Computed values

Task: estimate the HSE06 result for the ordered Zr0.5Ti0.5O2(001) surface in P2/c (10.2 Å film).
Answer: calculated Eg 3.88 eV
In experiments on bulk Zr0.5Ti0.5O2 (alloy, Pbcn), the band gap is 3.65 eV (diffuse reflectance at room temperature).